Calculations on zinc monoxide with SevenNet-l3i5 (machine-learned potential) (remark: without LO-TO splitting) yield a highest zone-center phonon frequency of 512 cm⁻¹. In the lab, it shows a highest zone-centre phonon of 552 cm⁻¹ (the silent B1 mode, at 10 K, by inelastic neutron scattering, on a single crystal).
With PBEsol, we obtain for rock-salt vanadium monohydride in Fm-3m (remark: without LO-TO splitting) a highest zone-center phonon frequency of 1046 cm⁻¹.